First-principles data

Task: estimate the SCAN+rVV10 result for SiO2 (I-42d).
Answer: volume 14.6 Å³/atom
Measurements on SiO2 (P3221) find a volume of 12.57 Å³/atom (diffraction).

Task: estimate the DFT (PBEsol) result for monoclinic Sr6SeTe3S2 (C2).
Answer: volume 31.8 Å³/atom

Task: estimate the HSE06 hybrid DFT result for CsCl-type LiPd (Pm-3m) (+3% biaxial strain in the (111) plane).
Answer: volume 13.7 Å³/atom
When unstrained LiPd (Pm-3m) is measured, the volume is 13.31 Å³/atom (diffraction).

Q: What does DFT (PBEsol) give for trigonal Ba3Bi2 (P-3m1)?
A: The volume is 44.7 Å³/atom.

Q: What does optB88-vdW give for hexagonal LiTaTe2 (P6_3/mmc)?
A: The volume is 22.9 Å³/atom.

Q: What does DFT-LDA give for rhombohedral BS (boron monosulfide) (R3m)?
A: The volume is 13.3 Å³/atom.

Q: What does r2SCAN meta-GGA give for tetragonal Sn2CuIn (P4/mmm)?
A: The volume is 22.7 Å³/atom.

Task: estimate the DFT-LDA result for ScHf2Ir3 (P4/mmm).
Answer: volume 16.3 Å³/atom

Task: estimate the vdW-DF-cx result for rhombohedral ScAs3Se6 (R3m).
Answer: volume 22.7 Å³/atom

Q: What does PET-OMat-S+D3(BJ) (machine-learned potential) give for tetragonal CsSrP (P4/nmm)?
A: The volume is 37.8 Å³/atom.

Task: estimate the DFT (PBEsol) result for NbN (I41md) (-2.4% biaxial strain in the (001) plane).
Answer: volume 10.3 Å³/atom
In experiments on unstrained NbN (Fm-3m), the volume is 10.52 Å³/atom (diffraction).

Q: What does DFT (PBEsol) give for tetragonal Ti5Pd (P4/mmm)?
A: The volume is 16.2 Å³/atom.

Task: estimate the EAM (force field) result for cubic Cu3Ti (Fm-3m).
Answer: volume 13.7 Å³/atom

Q: What does r2SCAN meta-GGA give for tetragonal LiAg4Cl5 (I4/m)?
A: The volume is 20.6 Å³/atom.

Task: estimate the DFT-LDA result for trigonal HfTi2Se6 (P-31m).
Answer: volume 20.9 Å³/atom

Q: What does HSE06 hybrid DFT give for tetragonal IrCo2Al2Ga (I4/mmm) (remark: doubtful)?
A: The volume is 12.3 Å³/atom.